Q: What does a Pourbaix diagram (r2SCAN+rVV10, with tabulated energies of ions and oxides) give for TiV4B4P3 [P-6m2, #187] (pH: 7)?
A: The aqueous decomposition free energy ΔG_pbx at 1.23 V and pH 7 is 6.80 eV per atom, the mole fraction of constituent elements other than O and H leached or evolved as gas at 1.23 V, pH 7 is 92 % and the volume of oxygen-bearing solid decomposition products relative to the original volume at 1.23 V and pH 7 is 0.2.

Task: estimate the r²SCAN result for HfMoB [Cmcm, #63].
Answer: density ρ 11.52 g/cm^3, energy above the convex hull of competing phases 53 meV atom⁻¹, cohesion energy 6.63 eV per atom and D(E_F) 0.42 per eV per atom

Q: What does HSE give for SrHBr [P4/nmm, #129]?
A: The theoretical direct band gap is 4.86 eV.

Task: estimate the GGA-PBEsol result for HfNb8C8 [P-31m].
Answer: net magnetization 0.00 μB/atom